Compound & Space group & Case & Method & Remark & Calculated band gap [eV] & expt. \\
\hline
Ba2MgIn3 & Cm & -1.5% biaxial strain in the (001) plane & hybrid DFT (HSE06) & - & 0.0 & - \\
ZrTiRu & No. 107 & - & hybrid DFT (HSE06) & - & 0.0 & - \\
ordered Ba$_{0.5}$Ca$_{0.5}$AgP & No. 164 & - & r2SCAN+D3(BJ)-ATM+SOC & - & 0.2 & - \\
HfTaRh$_2$ & No. 2 & - & hybrid DFT (HSE06) & - & 0.0 & - \\
ordered CaHf$_{0.5}$Zr$_{0.5}$Sb$_{1.5}$P$_{0.5}$ & No. 6 & - & LAK & - & 0.0 & - \\
Mg$_3$Y$_2$Sc & No. 123 & - & mBEEF & - & 0.0 & - \\
ordered Rb$_2$Se$_{0.5}$Te$_{0.5}$ & No. 166 & biaxially strained by -2.4% in the (11-20) plane & DFT-PBEsol & - & 1.8 & - \\
YMo$_2$Al$_4$ & No. 139 & - & DFT (r2SCAN) & - & 0.0 & - \\
Sc$_2$InN$_3$ & No. 71 & pressure: 5 GPa & GLLB-SC & - & 2.7 & - \\
InSe & No. 140 & - & M05-2X & doubtful & 2.7 & InSe (R3m): band gap = 1.22 eV (modulated reflectance at room temperature) \\
Al$_3$AsSb$_2$ & No. 119 & under uniaxial strain of -1.5% in the [001] direction & RS-DDH & - & 1.4 & - \\
Cu$_3$Mn & No. 166 & - & vdW-DF-C09 & not the ground state & 0.0 & - \\
BaZrSb2O8 & P-3m1 & on the lattice of BaZrP2O8 & DFT-PBEsol & - & 2.6 & - \\
CaPbTi2O6 & Amm2 & - & WC & doubtful: it relaxed to a cell whose proportions differ from the given one's by over 8% & 1.8 & - \\
ordered Ga$_{0.75}$Al$_{0.25}$P & No. 160 & - & hybrid DFT (HSE06) & - & 2.3 & - \\
Ta$_2$Ti$_2$CN$_3$ & No. 156 & in the unit cell of Ta$_2$W$_2$CN$_3$ & PBEsol+DMFT & - & 0.0 & - \\
ordered Cd$_{0.5}$Hg$_{0.5}$S & No. 115 & pressure: 8 GPa & r2SCANh & - & 1.3 & - \\
ordered CsZnAs$_{0.75}$P$_{0.25}$ & No. 44 & - & DFT-PBEsol & - & 0.4 & - \\
CdZn$_2$In$_2$O$_6$ & No. 160 & biaxially strained by +3% in the (11-20) plane & DFT-PBEsol & - & 0.2 & - \\
ScNbO$_4$ & No. 12 & - & hybrid DFT (HSE06) & - & 4.9 & ScNbO4 (monoclinic wolframite-type, P2/c): band gap = 4.8 eV (powder, UV-vis diffuse reflectance) \\
PdSeO$_4$ & No. 15 & - & mTASK & - & 2.1 & - \\
Sr$_2$Au & No. 58 & +2.4% equibiaxial strain in (010), other strain components zero & hybrid DFT (HSE06) & - & 0.0 & - \\
TaMoIr$_{10}$ & No. 12 & - & DFT (r2SCAN) & - & 0.0 & - \\
Mg$_2$BeHg$_3$Te$_6$ & No. 156 & - & hybrid DFT (HSE06) & - & 0.7 & - \\